Simulation summary

ordered Cd₀.₂Zn₀.₈O in R3m, ε_biax = +2% in the (0001) plane
functional: HSE
calculated minimum direct energy gap: 1.776 eV
energy relative to the unstrained structure: 6.731 meV atom⁻¹
average in-plane stress (σ_xx + σ_yy)/2 (tensile > 0): 4.152 GPa

ordered Hg₀.₄Zn₀.₆S₀.₄Te₀.₆ in R3m
functional: r²SCAN
remark: without LO-TO splitting
ω_max(Γ): 310 cm-1

Y4In3GaSe2 in Pm, +2.4% uniaxial strain along [010]
functional: GGA-PBEsol
DOS within ~0.2 eV of E_F: 0.241 states/eV per atom
energy relative to the unstrained structure: 4.168 meV atom⁻¹
uniaxial stress (tension positive): 2.327 GPa

ordered Sc₀.₇₅In₀.₂₅N in Pm-3m, at a pressure of 3 GPa
functional: evGW@r²SCAN
calculated bandgap: 1.21 eV

powellite (calcium molybdenum oxide), ε_biax = -2% in the (001) plane
functional: RS-DDH
calculated bandgap: 5.78 eV
measured: unstrained CaMoO4 (I41/a): band gap = 4.76 eV (single crystal, optical absorption edge)

ordered Mg₀.₅Cd₀.₅Se in R3m
functional: GAM
average volume per atom: 29.4 Å^3/atom

Al₂H₅F in C2
functional: HSE
calculated bandgap: 4.27 eV

Mo₂Ru₄IrAl in R-3m
functional: HSE
ΔH_f: -0.25 eV atom⁻¹